Calculated properties

Compound; Space group; System; measured; Theory; Result
FeB-type TiSi; Pnma; -; a = 6.55, b = 3.64, c = 4.99 Å (published cell of synthetic TiSi, on the paper's own axes), density 4.24 g/cm³ (orthorhombic); DFT-PBEsol; "length of lattice vector a 6.452 Å; b lattice parameter 3.622 Å; lattice parameter c 4.964 Å; volumetric mass density 4.349 g/cc; average nearest-neighbour interatomic distance 2.468 Å; distance from silicon to the closest atom in its first coordination shell 2.391 Å"
CsH2PO4; P21/m, monoclinic; -; a = 7.907, b = 6.388, c = 4.888 Å (monoclinic, paraelectric room-temperature phase, 300 K, powder X-ray diffraction, on the paper's own axes), density 3.2 g/cm³ (monoclinic); DFT-PBE; "length of lattice vector a 4.954 Å; b lattice parameter 6.451 Å; lattice parameter c 7.996 Å; volumetric mass density 3.107 g/cc; average nearest-neighbour interatomic distance 1.486 Å; conventional unit-cell parameter β 106.0 °"
Ba10InAl10Bi; Pmm2, orthorhombic; +2.4% biaxial strain in the (001) plane; -; DFT (r2SCAN); "length of lattice vector a 6.220 Å; b lattice parameter 11.55 Å; lattice parameter c 10.43 Å; volumetric mass density 4.358 g/cc; average nearest-neighbour interatomic distance 3.189 Å; distance from bismuth to the closest atom in its first coordination shell 3.544 Å"
TiO2(B); C2/m; -; a = 12.179, b = 3.741, c = 6.525 Å (powder, diffraction, on the paper's own axes), density 3.73 g/cm³ (TiO2(B), monoclinic); DFT (LDA); "length of lattice vector a 12.06 Å; b lattice parameter 3.698 Å; lattice parameter c 6.472 Å; volumetric mass density 3.842 g/cc; average nearest-neighbour interatomic distance 1.836 Å; conventional unit-cell parameter β 107.0 °"
ZrWTe8; P422, tetragonal; +2.4% uniaxial strain along [110]; -; DFT-PBEsol; "length of lattice vector a 6.537 Å; lattice parameter c 6.856 Å; volumetric mass density 7.348 g/cc; average nearest-neighbour interatomic distance 2.843 Å; distance from tungsten to the closest atom in its first coordination shell 2.830 Å; maximum first-shell bond length around tungsten 2.834 Å"
Sc2AlIn3N6; P1, triclinic; at 7.5 GPa; -; DFT-PBE; "length of lattice vector a 5.927 Å; b lattice parameter 5.937 Å; lattice parameter c 6.404 Å; volumetric mass density 5.451 g/cc; average nearest-neighbour interatomic distance 2.005 Å; distance from indium to the closest atom in its first coordination shell 2.108 Å"
CoCuAl5; Cm, monoclinic; -1.2% uniaxial strain along [010]; -; DFT (r2SCAN); "length of lattice vector a 11.96 Å; b lattice parameter 2.664 Å; lattice parameter c 6.362 Å; volumetric mass density 4.352 g/cc; average nearest-neighbour interatomic distance 2.506 Å; distance from aluminum to the closest atom in its first coordination shell 2.463 Å"
Ag3Cu2NiSn2; R3m, rhombohedral; -; -; DFT-PBEsol; "length of lattice vector a 4.473 Å; lattice parameter c 22.09 Å; volumetric mass density 9.721 g/cc; average nearest-neighbour interatomic distance 2.672 Å; distance from silver to the closest atom in its first coordination shell 2.667 Å; maximum first-shell bond length around silver 3.291 Å"
Fe2Co3Ni3; Pmmm, orthorhombic; -; -; DFT-PBEsol; "length of lattice vector a 3.486 Å; b lattice parameter 3.509 Å; lattice parameter c 6.931 Å; volumetric mass density 9.101 g/cc; average nearest-neighbour interatomic distance 2.451 Å"
PbHfO2S; P4/mmm, tetragonal; at 12 GPa; -; DFT-PBE; "length of lattice vector a 4.041 Å; lattice parameter c 4.967 Å; volumetric mass density 9.207 g/cc; average nearest-neighbour interatomic distance 2.281 Å; distance from sulfur to the closest atom in its first coordination shell 2.483 Å; maximum first-shell bond length around sulfur 2.858 Å"
cubic SrTiO3; Pm-3m, cubic; -3% biaxial strain in the (111) plane; "unstrained SrTiO3 (isometric, Pm-3m): density 5.13 g/cm³ (single crystal); unstrained SrTiO3 (perovskite, Pm-3m): a = 3.905 Å (298 K)"; DFT (r2SCAN); "length of lattice vector a 3.856 Å; volumetric mass density 5.324 g/cc; average nearest-neighbour interatomic distance 2.078 Å; distance from strontium to the closest atom in its first coordination shell 2.680 Å; maximum first-shell bond length around strontium 2.772 Å; strain component in the direction normal to (111) 1.994 %"
Ru4GeSi3; R3; +1% biaxial strain in the (0001) plane; -; DFT-PBEsol; "length of lattice vector a 6.725 Å; lattice parameter c 8.206 Å; volumetric mass density 8.697 g/cc; average nearest-neighbour interatomic distance 2.404 Å; distance from silicon to the closest atom in its first coordination shell 2.401 Å; maximum first-shell bond length around silicon 2.973 Å"